DFT-PBEsol gives TiV$_4$Si$_3$ in I4/mcm, tetragonal a density of states within about 0.4 eV of the Fermi level of 0.833 states/eV per atom. PET-OMat-S (machine-learned potential) gives CeHfN2 in P4/mmm, No. 123 a volume of 14 Å³ per atom. PBE+D3(BJ) gives ordered Ge$_{0.5}$Si$_{0.5}$N in R3m, rhombohedral (+1% biaxial strain in the (0001) plane) a lattice constant a of 2.974 Å, a lattice constant c of 21.01 Å, a density of 3.984 g/cm³, a mean distance to the nearest neighbour of 1.827 Å, a shortest distance from Ge to its first shell of neighbours of 2.021 Å and a longest distance from Ge to its first shell of neighbours of 2.021 Å. DFT-PBE gives ordered Sn$_{1.5}$Ge$_{1.5}$N$_4$ in R3, rhombohedral (-0.8% biaxial strain in the (0001) plane) (remark: doubtful) a hole mass (harmonic mean over directions) of 1.655 m_e. DFT-r2SCAN predicts that BAsO4 in P3121 (on the lattice of BPO4) has a theoretical band gap of 5.3 eV. DFT-PBEsol gives Sn$_2$C$_3$Si$_3$ in P3m1, trigonal (at 2 GPa) a volume of 15 Å³ per atom. DFT (LDA) predicts that ordered Sn$_{0.5}$Si$_{0.5}$C in P3m1, trigonal (remark: without LO-TO splitting) has a highest zone-center phonon frequency of 852 cm⁻¹. DFT-PBEsol predicts that Mg2OsH6 in Fm-3m (+1% biaxial strain in the (111) plane) has a lowest optical phonon at the zone centre (negative if imaginary) of 169.1 cm⁻¹. SevenNet-0 (machine-learned potential) gives KLaZrNbO$_6$ in F$\bar{4}$3m, cubic a volume of 14 Å³ per atom. In experiments on unstrained K2PdCl4 (P4/mmm), the optical gap is 1.83 eV (single crystal, 8 K, optical absorption). HSE06@PBE predicts that K$_2$PdCl$_4$ (potassium tetrachloropalladate) in P4/mmm, tetragonal (+1.5% biaxial strain in the (001) plane, other dimensions held) has a theoretical band gap of 3.0 eV. rev-vdW-DF2 predicts that PbBr$_2$ (lead(II) bromide) in Cmce, orthorhombic (-0.5% biaxial strain in the (001) plane) (remark: without LO-TO splitting) has a highest zone-center phonon frequency of 146 cm⁻¹. HSE06@PBE predicts that Li$_2$SbOF$_5$ in P3$_1$, trigonal (+0.8% biaxial strain in the (0001) plane) has a theoretical band gap of 4.5 eV. DFT-PBE gives Sr$_3$ZrTi$_2$O$_9$ in P4/mmm, tetragonal a lattice constant a of 4.039 Å, a lattice constant c of 12.02 Å, a density of 5.030 g/cm³, a mean distance to the nearest neighbour of 2.144 Å, a shortest distance from O to its first shell of neighbours of 1.930 Å and a longest distance from O to its first shell of neighbours of 2.128 Å. CHGNet 0.3.0+D3(BJ) (machine-learned potential) predicts that Cd2AsCl in R3m (-2.4% biaxial strain in the (0001) plane) (remark: doubtful: it relaxed to a cell whose proportions differ from the given one's by over 8%) has a volume of 28 Å³ per atom. PBE+D3(BJ) predicts that InVSe$_4$ in Pmn2$_1$, orthorhombic (-1.6% biaxial strain in the (001) plane) has a lattice constant a of 3.409 Å, a lattice constant b of 6.630 Å, a lattice constant c of 11.47 Å, a density of 6.170 g/cm³, a mean distance to the nearest neighbour of 2.506 Å and a shortest distance from V to its first shell of neighbours of 2.388 Å. DFT-PBE gives a freestanding sheet of NbOBrI (+3% biaxial strain in its plane) an ionization potential of 5.3 eV.